Computed values

Crystal, Space group, System, Method, Remark, Calculated band gap [eV], lab value
ordered Hf₀.₅Zr₀.₅S₂, -, "2D form, in-plane strain: +1.5%, biaxial", MS2, -, 1.73, -
Cs₂Se, #194, under 0.5 GPa pressure, HSE06@PBE, -, 2.82, -
Sr₂CrSnO₆, #225, -, r2SCAN meta-GGA, -, 0.00, -
TiSiO₄, #65, -, DFT (PBEsol), -, 1.05, -
Cd₃Se₃O₁₀, #4, "(010) biaxial strain, ε = -1.5%", PBE0@PBE, -, 5.70, "unstrained Cd3Se3O10 (P21): band gap = 4.39 eV (298 K, UV-vis diffuse reflectance)"
β-brass (CuZn), -, under 10 GPa pressure, revPBE+D3(BJ), -, 0.00, "CuZn (Pm-3m) at ambient pressure: band gap = 0 eV (metallic, no gap)"
SnZnSSe, -, "sheet, -1% uniaxial strain in its plane, at right angles to a shortest lattice vector", HSE06 hybrid DFT, -, 0.66, -
TaWMo, #42, uniaxial strain ∥ [100]: -3%, LAK, -, 0.00, -
O3-type NaCoO₂, -, -, GW (G0W0@PBE), -, 1.74, -
GaN, -, under 4 GPa pressure, GLLB-SC, -, 3.42, "GaN (wurtzite, P63mc) at ambient pressure: band gap = 3.4 eV (optical)"
Pb₃S₂Se, #139, uniaxial strain ∥ [001]: +1.5%, PW91, -, 0.40, -
2H-WTe₂, #194, -, DFT-LDA, -, 0.72, "WTe2 (1T'): band gap = 0.06 eV (monolayer, film, epitaxial, approximate, spin-orbit gap, STS and ARPES)"
MgI₂, #166, -, HSE06@PBE, -, 4.17, -
NbCl2Br2, Cm, at 3 GPa, PBE0@PBE, -, 2.34, -
PtSSe, #2, "P-1 site ordering, fraction of unlike pairs = 54%", LDA (VWN), -, 0.00, -
ordered MgSn₀.₅Si₀.₅N₂, #82, "(001) biaxial strain, ε = -2%", PBE+D3, -, 2.37, -
CdI2-type HfSe₂, -, -, GW (G0W0@PBE), -, 0.96, "band gap = 1.13 eV (CdI2 type, indirect, optical absorption)"
WTeO6, I4/m, -, PBE0@PBE, -, 3.37, -
BaSnO₂, #129, lattice fixed to that of PbSnO₂, GW (G0W0@PBE), -, 1.68, -
MoMnN, #43, -, DFT (PBE), -, 0.00, -
CeLaRu₄, #216, under 4 GPa pressure, DFT (PBE), -, 0.00, -
GeSb₂Se₄, -, 2D form, HSE06 hybrid DFT, "doubtful: the step to a band edge, which was taken from another method's bands, may not hold here", 0.48, -
RbLaS₂, #166, "(0001) biaxial strain, ε = +2%", DFT (PBE), -, 2.74, "RbLaS2 (R-3m): band gap = 3.84 eV (doped, band edge in photoluminescence excitation)"
Y₃GaO₆, #36, "+1% uniaxial deformation along [001], cell otherwise fixed", PBE0@PBE, -, 6.28, "unstrained Y3GaO6 (Cmc21): band gap = 5.49 eV (powder, UV-visible absorption)"
CuNiSn, I4/mmm, on the lattice of CuAuSn, DFT (PBEsol), -, 0.00, -
LiH₂OCl, #63, lattice fixed to that of LiH₂OBr, HSE06@PBE, -, 6.53, -
ZnTe, #181, -, DFT (PBE), -, 0.28, "ZnTe (cubic, F-43m): band gap = 2.26 eV (300 K)"
ordered In₀.₅Ga₀.₅N, #156, -, DFT (PBEsol), doubtful: the gap is so narrow that the bands may be crossed or inverted, 0.12, "In0.5Ga0.5N (alloy, wurtzite, P63mc): band gap = 1.75 eV (film, 295 K, optical absorption)"
ordered In₀.₅Ga₀.₅S, #23, -, DFT (PBEsol), -, 0.00, -
GeSiO4, I41md, -, DFT (PBEsol), -, 3.30, -
Nb₂AlC MAX phase, #194, "(0001) biaxial strain, ε = -0.75%", DFT (PBE), -, 0.00, "unstrained Nb2AlC (MAX phase, P63/mmc): band gap = 0 eV (a metal, no gap)"
WGe, #187, -, rSCAN, -, 0.00, -